Calculations on a neutral O vacancy in SrAgO2 (space group P4/mmm) (32-atom cell, from the pure elements) with r2SCAN yield a defect formation energy of 1.85 eV.
Experimentally, O8 P2 Zn3 (C2/c) has a volume of 12.80 Å³/atom (diffraction). With r2SCAN, we obtain for triclinic O8 P2 Zn3 (space group P-1, #2) a cell volume per atom of 11.2 Å3/atom.
With r2SCAN, we obtain for monoclinic Li3 O3 P1 S1 (space group Cm, #8) a cell volume per atom of 11.8 Å3/atom.
Calculations on Fe substituting for Cd in CdCN2 (space group R-3m) (1 in 13) with GAM yield a total magnetization of the cell of 4 Bohr magnetons and a largest on-site spin moment of 3.572 Bohr magnetons.
Experimentally, TiS2 (C2/m) has a volume of 39.12 Å³/atom (diffraction). With LDA, we obtain for cubic titanium disulphide (space group Fd-3m, #227) a cell volume per atom of 17.8 Å3/atom.
With optB86b-vdW, we obtain for the (100) surface of Zr2Rh2Au (space group P4/mbm) (11.0 Å film) (remark: doubtful: the cells may differ in a second way, such as a distortion that only some of them made, so their differences needn't come from the stated change) a work function of 3.96 eV.
Calculations on substitutional Li on the Ge site in cubic iron germanide Fe$_{13}$Ge$_{3}$ (space group Pm-3m, #221) (substitution level 1/6) with PBEsol yield an electronic DOS in a window of about ±0.4 eV centered on the Fermi energy of 0.986 states/eV per atom, a spin polarization around the Fermi energy of -7.08 %, a total magnetization of the cell of 51.85 Bohr magnetons and a largest on-site spin moment of 2.440 Bohr magnetons.
Calculations on substitutional Li on the Mg site in tetragonal intermetallic Mg$_{4}$Co (space group I4/m, #87) (substitution level 1/20) with vdW-DF-C09 (remark: doubtful: it includes the strain energy of another functional's geometry) yield a ΔE$_{sub}$ of 0.24 eV.